Computed values

Q: What does HSE06 give for chalcopyrite CuAlS2?
A: The calculated smallest direct band-gap energy Eg,dir is 3.14 eV.
Experiment gives it a band gap of 3.49 eV (300 K, optical).